Computed values

| Compound | Symmetry | System | Method | Result | lab value |
|---|---|---|---|---|---|
| Nb2VPt | P42/mmc | spins alternating (001) planes | HSE06 | cell volume per atom 16.4 Å^3/atom | - |
| NbPtCo2 | Amm2 | - | PET-OMat-S (machine-learned potential) | bulk modulus B_0 222 GPa | - |
| Li2SnGeSe4 | I-42m | - | DD-PBE0 | calculated smallest valence-to-conduction band gap at the same k-point 1.915 eV | - |
| iron platinum (FePt) | R-3m | - | SCAN+rVV10 | formation energy from the elements -0.29 eV per atom | FePt (P4/mmm): formation enthalpy -46 kJ/mol (high-temperature direct synthesis calorimetry) |
| Rh3Co4Ni | Pm | - | PBEsol | formation energy from the elements 0.07 eV per atom | - |
| Ca2V2Ni11Pd | I4/mmm | - | SevenNet-0 (machine-learned potential) | bulk modulus B_0 132 GPa | - |
| TlAlPAs | Pmm2 | - | TASK | hole effective mass m_h* harmonically averaged over directions 0.170 m₀ | - |
| ZnNi5 | P6/mmm | - | MS-B86bl | N(E) within ~0.2 eV of E_F 0.987 states/eV per atom; spin polarisation of the electronic states near the Fermi level -57.89 %; max. atomic spin moment m_s 0.654 μ_B | - |
| C2H18HgN2O12S2 | P-1 | at 1 GPa | LDA | hole effective mass m_h* harmonically averaged over directions 3.617 m₀ | - |
| Y3Ni2Au3 | P-62m | - | MACE-MPA-0 (machine-learned potential) | bulk modulus B_0 90 GPa | - |
| Co2Cu2Ni | P-1 | P-1 order with 61% unlike pairs | MACE-MPA-0 (machine-learned potential) | formation energy from the elements 0.10 eV per atom | - |
| Mo2SSe3 | Pmn2_1 | - | PET-OMAD-S+D3(BJ) (machine-learned potential) | cell volume per atom 18.1 Å^3/atom | - |